CaPd2P2 (Fmmm, no. 69) by PET-OMAD-S (machine-learned potential) -> volume 16 Å³/atom
BaAlGeH (P3m1) by DFT (PBE) -> volume 22 Å³/atom; vs measured: volume = 21.32 Å³/atom (300 K, diffraction)
OsAl (Pm-3m) by vdW-DF-C09 -> volume 14 Å³/atom
ordered InSb0.25As0.75 (P-43m, no. 215) by PBE+D3(BJ) -> volume 30 Å³/atom
TiMo2 (P-3m1, no. 164) by MACE-MPA-0 (machine-learned potential) -> volume 16 Å³/atom
WMoCSi (P3m1) by r2SCAN meta-GGA -> volume 13 Å³/atom
CuAl3 (Cmmm) by DFT (PBE) -> volume 15 Å³/atom
magnesium germanium nitride (P3m1, no. 156) by DFT (PBEsol) -> volume 12 Å³/atom